EuMo6S8 (R-3): calculated and measured properties

Volume
- calculated, DFT (r2SCAN): 18.86 Å³/atom
- calculated, DFT (PBE): 18.82 Å³/atom
- measured: 18.62 Å³/atom (112 K, diffraction)